Calculated properties

Q: What does vdW-DF give for LaRuIrB2 (I-4m2)?
A: The calculated VBM–CBM gap is 0.00 eV.

Task: estimate the vdW-DF-cx result for Sn2Mg2Sr (I4/mmm, #139) (+2.4% [110] uniaxial strain, lateral dimensions fixed).
Answer: calculated VBM–CBM gap 0.00 eV

Task: estimate the PBEsol result for BiFeLa3 (R3m, #160).
Answer: calculated VBM–CBM gap 0.00 eV

Q: What does optB86b-vdW give for Pt4Cu (I4/m)?
A: The calculated VBM–CBM gap is 0.00 eV.

Q: What does HSE06 give for Ca2NI (P63/mmc, #194)?
A: The calculated VBM–CBM gap is 3.51 eV.

In experiments on unstrained CdGeP2 (I-42d), the band gap is 1.8 eV (0 K).
Task: estimate the PBE0 result for chalcopyrite cadmium germanium phosphide (I-42d, #122) ((001) plane strained biaxially by -0.5%).
Answer: calculated VBM–CBM gap 2.39 eV

Q: What does HSE06 give for PbZrCaSrO6 (R3, #146)?
A: The calculated VBM–CBM gap is 3.93 eV.

Q: What does HSEsol give for InPdCa2 (P4/mmm, #123)?
A: The calculated VBM–CBM gap is 0.00 eV.

Q: What does HSE06 give for Mg2HgBeS4 (R3m, #160)?
A: The calculated VBM–CBM gap is 2.32 eV.

Task: estimate the HSE06 result for Y2Co2RhSi (C2/m).
Answer: calculated VBM–CBM gap 0.00 eV

Q: What does LDA (VWN) give for InGeSbS (P3m1, #156)?
A: The calculated VBM–CBM gap is 0.42 eV.

Q: What does RS-DDH give for ZnMg3Si2O8 (Cm, #8)?
A: The calculated VBM–CBM gap is 6.94 eV.

Measurements on SiO2 (amorphous, fused silica) find a band gap of 9.0 eV (298 K).
Q: What does N12-SX give for silicon dioxide (P21, #4)?
A: The calculated VBM–CBM gap is 7.67 eV.

Task: estimate the HSE12 result for Sn2Au2Ni (P-6m2, #187).
Answer: calculated VBM–CBM gap 0.00 eV

Task: estimate the HSE06 result for Ga3In3Al2N8 (P3m1, #156).
Answer: calculated VBM–CBM gap 1.42 eV

As measured, MgGeP2 (sphalerite, F-43m) has a band gap of 2.0 eV.
Task: estimate the r²SCAN+D3(BJ)-ATM result for magnesium germanium phosphide (I-42d, #122).
Answer: calculated VBM–CBM gap 1.70 eV

Task: estimate the HSE06 result for ZnNiHf4 (Cmmm, #65).
Answer: calculated VBM–CBM gap 0.00 eV

Measurements on NbGaSr2O6 (I4/m) find a band gap of 3.8 eV (powder, diffuse reflectance).
Q: What does HSE06 give for NbGaSr2O6 (I4/m, #87)?
A: The calculated VBM–CBM gap is 4.96 eV.

Task: estimate the HSE06 result for Au2Cs4SbAs (Amm2, #38).
Answer: calculated VBM–CBM gap 1.59 eV

Q: What does HSE06+D3(BJ) give for GaClBr2 (P1, #1) (constrained to the InClBr2 lattice)?
A: The calculated VBM–CBM gap is 3.59 eV.

As measured, unstrained BeS (F-43m) has a band gap of 5.5 eV.
Q: What does HSE06 give for zinc blende beryllium sulphide (F-43m, #216) ((001) plane strained biaxially by +3%)?
A: The calculated VBM–CBM gap is 3.80 eV.

Measurements on AlGaO3 (alloy, R-3c) find a band gap of 6.45 eV (film, XPS energy-loss onset).
Q: What does HSE06+D3(BJ) give for AlGaO3 (R3m, #160) (under 2 GPa)?
A: The calculated VBM–CBM gap is 4.42 eV.

Task: estimate the SOGGA result for MoTa4 (C2/m, #12).
Answer: calculated VBM–CBM gap 0.00 eV

As measured, SrSnO3 (Pnma) has a band gap of 4.1 eV.
Task: estimate the GW (G0W0@HSE06) result for strontium stannate (R-3, #148).
Answer: calculated VBM–CBM gap 5.28 eV